Simulation summary

Q: What does r²SCAN+D3(BJ) give for BiSbTe5 in No. 8 (remark: without LO-TO splitting)?
A: The highest-frequency Γ mode without LO–TO splitting is 177 cm⁻¹.

Q: What does PBEsol give for BeHgZnSe3 in Imm2?
A: The calculated min. direct gap is 0.708 eV.

Q: What does r²SCAN+D3(BJ) give for BiSnSe3 in No. 148?
A: The enthalpy of formation is -0.4 eV/atom.

Q: What does PBEsol give for AlHf2N MAX phase (remark: without LO-TO splitting)?
A: The highest-frequency Γ mode without LO–TO splitting is 548 cm⁻¹.

Q: What does WC give for GaInW2O8 in No. 44?
A: The electronic DOS in a window of about ±0.4 eV centered on the Fermi energy is 0.446 states/eV per atom.

Q: What does r²SCAN+rVV10 give for Al2Se5 in C2/m (-3% uniaxial strain along [010])?
A: The energy difference ΔE with respect to the unstrained lattice is 7.058 meV per atom and the uniaxial stress σ (positive in tension) is -3.021 GPa.

Q: What does rev-vdW-DF2 give for CdI2-type SiS2 in P-3m1 (remark: without LO-TO splitting)?
A: The highest-frequency Γ mode without LO–TO splitting is 559 cm⁻¹.
Experimentally, SiS2 (bulk chain structure of edge-sharing tetrahedra, Ibam) has a highest zone-centre phonon of 630 cm⁻¹ (Raman).

Task: estimate the PET-MAD-S 1.6 (machine-learned potential) result for In5P2Sb3 in Imm2.
Answer: V/N 31 Å3/atom

Task: estimate the HISS+SOC result for Zn2SrBa2 in No. 164.
Answer: electronic DOS in a window of about ±0.2 eV centered on the Fermi energy 0.998 states/eV per atom

Q: What does SevenNet-0 (machine-learned potential) give for CsLi2BiBr6 in R-3 (-0.5% biaxial strain in the (10-10) plane)?
A: The energy difference ΔE with respect to the unstrained lattice is 0.104 meV per atom and the ⟨σ∥⟩ (tension positive) is -0.087 GPa.

Task: estimate the PBEsol result for Al2GaZr in No. 139.
Answer: Debye characteristic temperature from elastic data 511.7 K

Task: estimate the r2SCAN result for Lu2AgAsSe2 in No. 119.
Answer: hole effective mass (harmonic mean over directions) 0.864 m_e

Task: estimate the PBEsol result for NiWTi2 in No. 71.
Answer: electronic DOS in a window of about ±0.4 eV centered on the Fermi energy 0.682 states/eV per atom

Task: estimate the SevenNet-l3i5 (machine-learned potential) result for GaNi2Cd in No. 123 (remark: without LO-TO splitting).
Answer: highest-frequency Γ mode without LO–TO splitting 218 cm⁻¹

Q: What does PBEsol give for MoCr3V6 in No. 38?
A: The electronic DOS in a window of about ±0.4 eV centered on the Fermi energy is 1.139 states/eV per atom, the frequency of the highest optical mode at Γ in the computed cell is 310.7 cm⁻¹ and the ΔE_mix vs. I4/mmm V3Cr2 and I4/mmm V3Mo2 is 15.35 meV per atom.

Q: What does MACE-MPA-0 (machine-learned potential) give for KB3S5 in P1 (+1.2% uniaxial strain along [010])?
A: The V/N is 22 Å3/atom.

Task: estimate the PBEsol+U result for LiRbGeF6 in No. 149.
Answer: calculated energy gap 6.2 eV

Task: estimate the PBE0 result for K2SeCl4 in No. 139.
Answer: V/N 31 Å3/atom

Q: What does LDA give for NiRuLaP2 in No. 119?
A: The electronic DOS in a window of about ±0.2 eV centered on the Fermi energy is 0.813 states/eV per atom.

Q: What does PBEsol give for Mo3AsP2 in No. 190?
A: The aggregate compressional wave velocity VP is 7.061 km/s, the vt (polycrystal) is 4.038 km/s and the Debye characteristic temperature from elastic data is 545.3 K.

Task: estimate the LDA result for ordered Mg0.25Zn0.75Se in No. 215.
Answer: lowest ω_opt(Γ) (< 0 if imaginary) 59.73 cm⁻¹

Q: What does optB88-vdW give for Zn2SrSiAs in No. 107?
A: The enthalpy of formation is -0.4 eV/atom.

Task: estimate the HSE06 result for Hg2Mg4Te3S3 in No. 1.
Answer: calculated density 4.728 g/cm³, mean NN distance 2.555 angstrom, lattice constant a 7.479 angstrom, unit-cell parameter b 7.489 angstrom, cell length c 7.494 angstrom and mean bond length at the Te site for 4-fold coordination 2.783 angstrom

Task: estimate the PBEsol+D3 result for zinc-blende carborundum.
Answer: V/N 10 Å3/atom
Measurements on it find a volume of 10.35 Å³/atom (diffraction).